Sr2CdTeO6 [C2/m] was studied in HSE, where its calculated minimum direct band gap equals 3.546 eV. When Sr2CdTeO6 (P21/c) is measured, the band gap is 3.8 eV (powder, diffuse reflectance).
Within r2SCAN+SOC, a Hf-on-Ta substitution (Hf_Ta) in Ta2Nb2MoP5 [P-6m2] (on 1 of 6 sublattice sites) is found to have a substitution energy of -0.49 eV.
Within EAM (force field), Ti4CoNiAl5 [Pm] (remark: doubtful: it relaxed to a cell whose proportions differ from the given one's by over 8%) is found to have an elastic-constant Debye temperature TD of 337.9 K.
In2PbMnCl6 [R-3] was studied in PBEsol+SOC, where its largest local spin magnetic moment μ_spin equals 4.381 μB and its largest magnitude of the atomic orbital moment μL equals 0.007 μB.
Within r²SCAN, a neutral vacant Al site (Va_Al) (site 2 of 2) in Ga2Al3As5 [C2] (calculated in a cell of 40 atoms) is found to have a mean outward relaxation of the nearest neighbours around the defect of -0.069 Å and a maximum change in position of a host atom of 0.074 Å.
Within HSE, the (010) facet of Hf2WTiO8 [Imm2] (10.1 Å thick film) (remark: doubtful: it includes the strain energy of another functional's geometry) is found to have a surface energy σ of 0.78 J/m^2.
Within r²SCAN, Cu5O8 [F-43m] (remark: doubtful) is found to have a total magnetic moment per atom of 0.38 Bohr magnetons per atom.
Mn substituting for Si in Zn2SiO4 [I-42d] (1 in 4) was studied in GGA-PBEsol, where its net spin magnetic moment per cell equals 2.999 μB and its largest local spin magnetic moment μ_spin equals 2.545 μB.
Within OFR2, a neutral In-on-Rh antisite in Y3Rh3In2 [P63/mcm] (32-atom cell, from the pure elements) (remark: doubtful: it includes the strain energy of another functional's geometry) is found to have an E_form of 1.07 eV.
A N-on-O substitution (N_O) in LaIrSbO6 [P312] (on 1 of 18 sublattice sites) was studied in BLYP (remark: doubtful: it includes the strain energy of another functional's geometry), where its substitution energy equals 3.08 eV.
Na2ScSbSe2S2 [P2/m] was studied in vdW-DF, where its V/N equals 24.6 A^3/atom.
A Hg-on-In substitution (Hg_In) (site 3 of 3) in Au4In5Sn3 [I-42m] (with 10% mercury) was studied in WC, where its density of states N(E) averaged over approximately EF ± 0.4 eV equals 0.344 states/eV per atom.
The (010) facet of MgHg4SeTe4 [Imm2] (4.6 Å thick film) was studied in HSE, where its conduction band minimum below the vacuum level equals 3.79 eV.
Ba3Sr3Au4Zn4As8 [C2/m] was studied in PET-MAD-S 1.6+D3(BJ) (machine-learned potential), where its formation enthalpy equals -0.93 eV per atom.
Within GGA-PBEsol, RbBrF [I4/mmm] is found to have a Voigt–Reuss–Hill shear modulus of 8.55 GPa, a modulus of elasticity (Hill average) of 22.65 GPa, a C11 of 31.36 GPa, a C12 of 12.60 GPa, a C13 of 12.11 GPa and a C33 of 66.63 GPa.
The (11-20) facet of NiGeO3 [R-3] (9.9 Å thick film) was studied in PBEsol+DMFT, where its calculated Eg equals 3.54 eV.
A Sb-on-Ti substitution (Sb_Ti) in Ruddlesden–Popper Sr3Ti2O7 (on 1 of 8 sublattice sites) was studied in r2SCAN+D3(BJ)-ATM, where its substitution energy equals 6.54 eV.
Hf4Ti3N7 [R3m] was studied in vdW-DF2, where its density of states N(E) averaged over approximately EF ± 0.4 eV equals 0.377 states/eV per atom.
Within GGA-PBEsol, a slab cut parallel to the (100) plane of LaPtAuSi2 (approximately 11 Å thick, indexed in the ordered unit cell, with Zn on the outermost Au sites) is found to have an electron work function of 4.14 eV.
Within GGA-PBEsol, CoAlGe [P4/nmm] is found to have a density of states N(E) averaged over approximately EF ± 0.4 eV of 0.474 states/eV per atom, a spin polarisation of the electronic states near the Fermi level of 12.57 % and a largest local spin magnetic moment μ_spin of 0.428 μB.
SrHfO3 [R-3c] was studied in B3PW91, where its calculated maximum gap around the Fermi energy equals 5.990 eV and its calculated energy of the lowest unoccupied state relative to the highest occupied state equals 5.990 eV. In experiments on SrHfO3 (cubic perovskite, Pm-3m), the band gap is 6.1 eV.
Within HSE, a neutral vacant Ir site (Va_Ir) in Sr2IrGe [Amm2] (calculated in a cell of 32 atoms) is found to have a density of states N(E) averaged over approximately EF ± 0.4 eV of 0.454 states/eV per atom.
Within r²SCAN, a neutral Pd vacancy in Na2PdH4 [I4/mmm] (28-atom cell, from the pure elements) is found to have an E_form of 2.09 eV.
A neutral vacant Mo site (Va_Mo) in HfMoFe4 [F-43m] (relative to the pure elements, supercell of 24 atoms) was studied in GGA-PBEsol, where its E_form equals 2.28 eV.
The (100) surface of AlHfNbO6 [P42nm] (7.0 Å film) was studied in GW (G₀W₀@r2SCAN), where its calculated minimum direct band gap equals 5.288 eV.
The (11-20) facet of GdCuGe [P6_3/mmc] (6.3 Å thick film) was studied in r²SCAN, where its density of states N(E) averaged over approximately EF ± 0.2 eV equals 0.641 states/eV per atom, its spin polarisation of the electronic states near the Fermi level equals -2.29 % and its largest local spin magnetic moment μ_spin equals 7.222 μB.
The (11-20) facet of BaVRuO6 [P312] (7.7 Å thick film) was studied in HSE (remark: not the ground state), where its calculated Eg equals 2.09 eV.
Within GGA-PBEsol, Co4PdAl5 [P4/mmm] is found to have a calculated Eg of 0.00 eV.
The (11-20) facet of TiCoAl2 [R-3m] (5.5 Å thick film) was studied in r²SCAN, where its surface energy σ equals 1.55 J/m^2.
Within HSE, a Cl-on-S substitution (Cl_S) (next to 3 Cd and 3 Pb) in Pb3CdS2Se2 [R3m] (on 1 of 8 sublattice sites) is found to have a calculated maximum gap around the Fermi energy of 0.981 eV and a calculated energy of the lowest unoccupied state relative to the highest occupied state of 0.000 eV.
Within GGA-PBEsol, BaCa2MgSn2O8 [P-3] is found to have a formation enthalpy of -2.35 eV per atom.
Within GGA-PBEsol, a neutral vacant Ga site (Va_Ga) (9-fold site) in Rh2Ga5 [P-1] (supercell of 28 atoms, under rhodium-rich conditions) is found to have an E_form of 0.97 eV.